Computed values

Compound & Symmetry & Functional & Volume per atom [A^3/atom] & experiment \\
\hline
HfZrW2C4 & C2/m, no. 12 & r²SCAN & 11.4 & - \\
MgSnAt4 & C2/m, no. 12 & r²SCAN+D3(BJ) & 40.9 & - \\
ordered Sn0.5Ge0.25Si0.25 & C2/m, no. 12 & GGA-PBEsol & 27.7 & - \\
BiBr3 (bismuth bromide) & R-3, no. 148 & PET-OMAD-S+D3(BJ) (machine-learned potential) & 32.0 & BiBr3 (C2/m): volume 36.37 Å³/atom (diffraction) \\
TaRh3 & R-3m & MACE-MPA-0 (machine-learned potential) & 14.9 & TaRh3 (Pm-3m): volume 14.38 Å³/atom (diffraction) \\
SrNa2SeS & C2/m, no. 12 & GGA-PBEsol & 25.7 & - \\
HfPd3 & R-3m, no. 166 & r²SCAN+D3(BJ) & 15.5 & HfPd3 (P63/mmc): volume 15.57 Å³/atom (diffraction) \\
UBN & Cmcm, no. 63 & GGA-PBEsol & 11.1 & volume 11.75 Å³/atom (diffraction) \\
V4Ru4Ir5 & I4/m, no. 87 & r²SCAN & 13.7 & - \\
MgBeCd2Te4 & Cm, no. 8 & HSE06 & 31.4 & - \\
In4Ag7AuBi2Sb2 & Cm, no. 8 & r²SCAN & 22.7 & - \\
Hf2Ta2Te3SSe4 & Cm, no. 8 & r²SCAN+D3(BJ) & 25.3 & - \\